Calculated properties

- HgCd2Te2Se (Cmc21): r2SCAN+rVV10 calculated E$_{gap}$ 0.57 eV
- Ir$_2$P$_2$Sr (#154): hybrid DFT (HSE06) calculated E$_{gap}$ 0.62 eV
- Ca$_2$O$_3$Sr (#71): DFT (r2SCAN) calculated E$_{gap}$ 4.00 eV
- CaAu2Cd5 (Immm): DFT (PBEsol) calculated E$_{gap}$ 0.00 eV
- Al$_2$H$_6$K$_2$O$_7$ (#41): hybrid DFT (HSE06) calculated E$_{gap}$ 6.40 eV
- Sb$_2$Se$_2$Te (#166): G0W0 with spin-orbit coupling calculated E$_{gap}$ 0.45 eV
- P$_2$O$_3$F$_4$ (difluorophosphoric anhydride) (#63): HSE06+D3 calculated E$_{gap}$ 8.02 eV
- AuCaMg$_4$ (#51): hybrid DFT (HSE06) calculated E$_{gap}$ 0.00 eV
- AlAsSe3 (Cmc21): rev-vdW-DF2 calculated E$_{gap}$ 0.95 eV
- Ba$_4$InO$_8$Sb (#65): hybrid DFT (HSE06) calculated E$_{gap}$ 4.19 eV
- FeIn$_2$Li$_3$O$_6$ (#12): hybrid DFT (HSE06) calculated E$_{gap}$ 3.68 eV
- Ca$_4$N$_2$S (#62), start: HSE06: GW (G₀W₀@HSE06) calculated E$_{gap}$ 3.45 eV
- ordered K$_{0.5}$Li$_{0.5}$F (#15): hybrid DFT (HSE06) calculated E$_{gap}$ 8.66 eV
- Te2O5 (P21): hybrid DFT (HSE06) calculated E$_{gap}$ 3.17 eV
- Heusler AlCu$_2$Hf: DFT (r2SCAN) calculated E$_{gap}$ 0.00 eV
- CaWO$_4$ (calcium wolframate) (#88): GW (G₀W₀@HSE06) calculated E$_{gap}$ 6.91 eV
- H$_6$IrLiMn (#216): hybrid DFT (HSE06) calculated E$_{gap}$ 3.74 eV
- half-Heusler RhSnTa: DFT (r2SCAN) calculated E$_{gap}$ 1.22 eV
- Al$_2$S$_5$Zn$_2$ (#4): GW (G₀W₀@HSE06) calculated E$_{gap}$ 5.06 eV
- Cu2GaBS4 (I-4): hybrid DFT (HSE06) calculated E$_{gap}$ 3.08 eV
- HISSr (#186): hybrid DFT (HSE06) calculated E$_{gap}$ 4.90 eV
- AsGdO$_3$ (#14): hybrid DFT (HSE06) calculated E$_{gap}$ 3.95 eV
- Au$_2$O$_3$ (gold sesquioxide) (#43): hybrid DFT (HSE06) calculated E$_{gap}$ 2.52 eV
- Sr2P2S6 (P21/c): hybrid DFT (HSE06) calculated E$_{gap}$ 4.31 eV
- Hg2Cd3SeS4 (I-4m2): DFT (r2SCAN) calculated E$_{gap}$ 0.50 eV
- O$_3$RuY (#62): hybrid DFT (HSE06) calculated E$_{gap}$ 1.77 eV; vs measured: band gap 0.07 eV (temperature dependence of resistivity)
- AsCaFeO$_5$ (#19): hybrid DFT (HSE06) calculated E$_{gap}$ 3.40 eV
- GeS$_2$Tl (#62): GW (G₀W₀@r2SCAN) calculated E$_{gap}$ 2.56 eV
- Li$_8$Sb$_2$Te (#139): hybrid DFT (HSE06) calculated E$_{gap}$ 1.47 eV
- LiSSb (#129): DFT (r2SCAN) calculated E$_{gap}$ 0.00 eV
- NbO$_4$V (#14): r2SCAN+U calculated E$_{gap}$ 1.26 eV
- SrYSi4N7 (P63mc): hybrid DFT (HSE06) calculated E$_{gap}$ 4.16 eV